{"formula": "C14H14N4O4", "sg": "P-1", "case": "at a pressure of 4 GPa", "xc": "RS-DDH", "computed band gap E_g [eV]": 4.0}
{"formula": "Ba2IrAu", "sg": "R3m", "case": "+1.2% equibiaxial strain in (0001)", "xc": "mTASK", "computed band gap E_g [eV]": 0.0}
{"formula": "cubic SrTiO3", "sg": "Pm-3m", "case": "+1.2% biaxial strain in the (111) plane", "xc": "HSE06", "computed band gap E_g [eV]": 3.2, "expt.": "unstrained SrTiO3 (Pm-3m): band gap = 3.2 eV (bulk)"}
{"formula": "CaTiF5", "sg": "C2/c", "xc": "N12", "computed band gap E_g [eV]": 0.3}
{"formula": "silver orthoarsenate (Ag3AsO4)", "sg": "P-43n", "case": "at a pressure of 2 GPa", "xc": "HSE06", "remark": "doubtful", "computed band gap E_g [eV]": 1.2, "expt.": "Ag3AsO4 (P-43n): optical gap = 1.55 eV (from a Tauc plot for direct transitions, at an unstated temperature, by diffuse reflectance, on a powder)"}
{"formula": "La2Co2SiGeP2", "sg": "P21/m", "case": "ferromagnetic (010) sheets with alternating magnetization", "xc": "HSE06", "computed band gap E_g [eV]": 0.0}
{"formula": "InGaAs2", "sg": "P3m1", "case": "+0.8% equibiaxial strain in (10-10)", "xc": "PBEsol0", "computed band gap E_g [eV]": 1.0, "expt.": "Ga0.5In0.5As (alloy, F-43m): band gap = 0.72 eV (polycrystal, 300 K, direct, n = 5e16 to 2.5e18 cm-3, photoconductivity)"}
{"formula": "ScAgSe2", "sg": "P3m1", "case": "on the lattice of ScAgS2", "xc": "LDA", "computed band gap E_g [eV]": 0.7}
{"formula": "CdSr2O3", "sg": "C2/m", "xc": "TASK", "computed band gap E_g [eV]": 3.7}
{"formula": "Ga2Al4P5As", "sg": "Cm", "case": "+1% biaxial strain in the (001) plane", "xc": "LDA", "computed band gap E_g [eV]": 1.3}
{"formula": "GeAs4STe6", "sg": "P-3m1", "case": "+1.5% equibiaxial strain in (0001)", "xc": "r²SCAN+rVV10", "computed band gap E_g [eV]": 0.3}
{"formula": "C3H5N9", "sg": "P-1", "case": "+2% (001) biaxial strain, out-of-plane dimension fixed", "xc": "HISS", "computed band gap E_g [eV]": 5.3}
{"formula": "Al2B6N5P3", "sg": "P3m1", "xc": "r²SCAN0", "computed band gap E_g [eV]": 1.8}
{"formula": "Ti3Ga", "sg": "Cmcm", "case": "on the lattice of Ti3Pb", "xc": "BEEF-vdW", "computed band gap E_g [eV]": 0.0}
{"formula": "Mg3Hg3Se5Te", "sg": "P3m1", "xc": "r²SCAN0", "computed band gap E_g [eV]": 1.0}
{"formula": "Sn3Ge3Se5Te", "sg": "P4mm", "case": "+1.6% equibiaxial strain in (001)", "xc": "r²SCANh", "computed band gap E_g [eV]": 0.7}